Calculated properties

- B2 cobalt aluminide, ε$_{biax}$ = +0.5% in the (001) plane: LDA (remark: without LO-TO splitting) top zone-centre optical mode 347 1/cm
- ordered Ta$_{0.25}$Nb$_{0.75}$P in Pmm2, #25: MACE-MPA-0+D3(BJ) (machine-learned potential) (remark: without LO-TO splitting) top zone-centre optical mode 330 1/cm
- lithium sodium arsenide Li$_{2}$NaAs in Fm$\bar{3}$m, #225: LDA (remark: without LO-TO splitting) top zone-centre optical mode 342 1/cm
- yttrium gallium nitride YGaN$_{2}$ in R$\bar{3}$m, #166: PET-MAD-S 1.6 (machine-learned potential) (remark: without LO-TO splitting) top zone-centre optical mode 625 1/cm
- ordered Sc$_{0.75}$In$_{0.25}$N in P$\bar{4}$3m, #215: PET-OMat-S (machine-learned potential) (remark: without LO-TO splitting) top zone-centre optical mode 600 1/cm
- diamond-cubic Ge in Fd-3m: GGA-PBE (remark: without LO-TO splitting) top zone-centre optical mode 277 1/cm; vs experiment: highest zone-centre phonon = 301 cm⁻¹ (Raman spectroscopy)
- HgCd4S3Se2 in R3m: MACE-MPA-0 (machine-learned potential) (remark: without LO-TO splitting) top zone-centre optical mode 265 1/cm
- rocksalt vanadium monoxide: r²SCAN (remark: without LO-TO splitting) top zone-centre optical mode 312 1/cm
- lead tetrafluoride in I4/mmm, #139, fixed SnF$_{4}$ cell: PBE+D3(BJ) (remark: without LO-TO splitting) top zone-centre optical mode 616 1/cm
- Y2Sc2AlN5 in R3m: SevenNet-l3i5 (machine-learned potential) (remark: without LO-TO splitting) top zone-centre optical mode 662 1/cm
- CuPt-ordered Ga2AsSb in R3m, on the lattice of Al2AsSb: GGA-PBE (remark: without LO-TO splitting) top zone-centre optical mode 245 1/cm
- YLuAl2O6 in P-3m1, -1.2% biaxial strain in the (0001) plane: GGA-PBEsol (remark: without LO-TO splitting) top zone-centre optical mode 827 1/cm
- cesium cadmium chloride in R3m, #160, fixed CsGeCl$_{3}$ cell: GGA-PBEsol (remark: without LO-TO splitting) top zone-centre optical mode 208 1/cm
- 4H-copper: GGA-PBEsol (remark: without LO-TO splitting) top zone-centre optical mode 258 1/cm
- magnesium manganese selenide MgMnSe$_{2}$ in I4$_{1}$/amd, #141: SevenNet-0 (machine-learned potential) (remark: without LO-TO splitting) top zone-centre optical mode 238 1/cm
- ordered W$_{0.5}$Mo$_{0.5}$N in P3m1, #156, uniaxial strain ∥ [0001]: +2.25%, transverse dimensions constant: MACE-MPA-0 (machine-learned potential) (remark: without LO-TO splitting) top zone-centre optical mode 504 1/cm
- Zn$_{3}$Se$_{2}$Te in P$\bar{3}$m1, #164: GGA-PBEsol (remark: without LO-TO splitting) top zone-centre optical mode 172 1/cm
- K$_{5}$AuPSb in P6$_{3}$mc, #186: PET-MAD-S 1.6+D3(BJ) (machine-learned potential) (remark: without LO-TO splitting) top zone-centre optical mode 339 1/cm
- anatase titanium dioxide in I4$_{1}$/amd, #141, -2.25% uniaxial strain parallel to [001]: Buckingham (force field) (remark: without LO-TO splitting) top zone-centre optical mode 819 1/cm; vs experiment: unstrained TiO2 (anatase, I41/amd): highest zone-centre phonon = 639 cm⁻¹ (powder, Raman)
- tetragonal perovskite BTO, +1% biaxial (100) strain at constant perpendicular cell length: GGA-PBEsol (remark: without LO-TO splitting) top zone-centre optical mode 531 1/cm; vs experiment: unstrained BaTiO3 (P4mm): highest zone-centre phonon = 519 cm⁻¹ (polycrystal, Raman)
- CuAl4 in R-3m: EAM (force field) (remark: without LO-TO splitting) top zone-centre optical mode 292 1/cm
- ordered Si$_{0.25}$Ge$_{0.75}$C in P$\bar{4}$3m, #215, +3% biaxial (111) strain at constant perpendicular cell length: GGA-PBEsol (remark: without LO-TO splitting) top zone-centre optical mode 733 1/cm
- Cd2SeTe in R3m, +2.4% biaxial strain in the (0001) plane: bond-order (force field) (remark: without LO-TO splitting) top zone-centre optical mode 208 1/cm
- yttrium oxyiodide in P4/nmm, #129: PBE+D3(BJ) (remark: without LO-TO splitting) top zone-centre optical mode 507 1/cm